With r2SCAN meta-GGA, we obtain for MnFe2Ge in Cmcm, orthorhombic an average volume per atom of 12.7 Å^3/atom. With r2SCAN meta-GGA, we obtain for GaAl3O6 in P-1 an average volume per atom of 9.6 Å^3/atom. With r2SCAN meta-GGA, we obtain for W3Ti2N5 in Amm2, orthorhombic an average volume per atom of 9.9 Å^3/atom. Calculations on ordered Cd0.5Zn0.5Te in R3m, rhombohedral with HSE06+D3 yield an average volume per atom of 30.4 Å^3/atom. Calculations on Ti11NiO24 in P2, monoclinic with r2SCAN+U yield an average volume per atom of 10.1 Å^3/atom. Calculations on Cd27Te19Se8 in F-43m, cubic with r2SCAN+rVV10 yield an average volume per atom of 32.8 Å^3/atom. Measurements on FeGe (P213) find a volume of 12.89 Å³/atom (diffraction). With OFR2, we obtain for B20 FeGe in P213 an average volume per atom of 12.2 Å^3/atom. With HSEsol, we obtain for CuAg31S16 in Amm2, orthorhombic an average volume per atom of 20.3 Å^3/atom. Calculations on Nb7S2 in I4/mmm, tetragonal with r2SCAN+D4 yield an average volume per atom of 17.4 Å^3/atom. Calculations on TiVO4 in I41md with r2SCAN+U yield an average volume per atom of 10.1 Å^3/atom. In experiments on MoFeO4Cl (P4/nmm), the volume is 16.24 Å³/atom (diffraction). With r2SCAN+U+rVV10, we obtain for MoFeO4Cl in P4/nmm, tetragonal an average volume per atom of 16.1 Å^3/atom. Calculations on Re8CuTe8Se8Cl31 in P1, triclinic with HSE06+D3 yield an average volume per atom of 26.0 Å^3/atom.